DFT results

| compound | symmetry | system | method | remark | result | observed |
|---|---|---|---|---|---|---|
| TiSi₂O₆ | C2, monoclinic | +2% biaxial strain in the (100) plane | PBEsol | - | static dielectric constant 5.5 | - |
| CaMnO₃ | Pm3̄m, cubic | at 7.5 GPa | PBEsol | - | volume 9.8 Å³/atom | - |
| AlCNi₃ | Pm3̄m, cubic | -2.25% biaxial strain in the (001) plane, other dimensions held | PBE | - | density of states within about 0.2 eV of the Fermi level 0.403 states/eV per atom; energy relative to the unstrained cell 18.75 meV/atom; mean in-plane stress, positive in tension -12.74 GPa | - |
| Hf3NbO8 | P-4m2 | +0.8% biaxial strain in the (110) plane | r2SCAN | - | energy relative to the unstrained cell 1.570 meV/atom; mean in-plane stress, positive in tension 3.213 GPa | - |
| Ga₂PBr | P6̄m2, hexagonal | - | HSE06@PBE | - | computed smallest direct gap 1.448 eV | - |
| ScPb₂SbO₆ | Fm3̄m, cubic | - | PBEsol | - | formation energy -1.97 eV/atom | - |
| B1 TlCl | - | - | HSEsol | - | computed band gap 2.82 eV | TlCl (CsCl structure, Pm-3m): band gap 3.25 eV (4.2 K, indirect, X6+ to R6-) |
| AlPS4 | I222 | - | HSE06 | - | computed smallest direct gap 3.818 eV | - |
| InVAs₂I₂ | Cm, monoclinic | - | PBE+D3(BJ) | - | formation energy -0.24 eV/atom | - |
| anatase TiO₂ | I4₁/amd, tetragonal | +1.2% biaxial strain in the (001) plane | PBE | - | mean electron effective mass 0.60 m_e | unstrained TiO2 (anatase, I41/amd): electron mass 1 m_e (single crystal) |
| CaGa4O7 | C2/c | - | PBE | - | shortest distance from Ga to its first shell of neighbours 1.827 Å; longest distance from Ga to its first shell of neighbours 1.911 Å | - |
| YSc₂N₃ | Immm, orthorhombic | - | r2SCAN | - | volume 12.6 Å³/atom | - |
| SrCaAl4Si4 | P2/m | - | RPBE | - | volume 22.4 Å³/atom | - |
| TaNbO₅ | Pm, monoclinic | +1.6% biaxial strain in the (001) plane, other dimensions held | PBEsol | doubtful | mean electron effective mass 0.46 m_e | - |
| Ga₂Ir | P4/mmm, tetragonal | - | LDA | - | formation energy -0.25 eV/atom | - |
| fluorite-type GeO₂ | - | - | PBE | - | volume 9.7 Å³/atom | GeO2 (P42/mnm): volume 9.21 Å³/atom (diffraction) |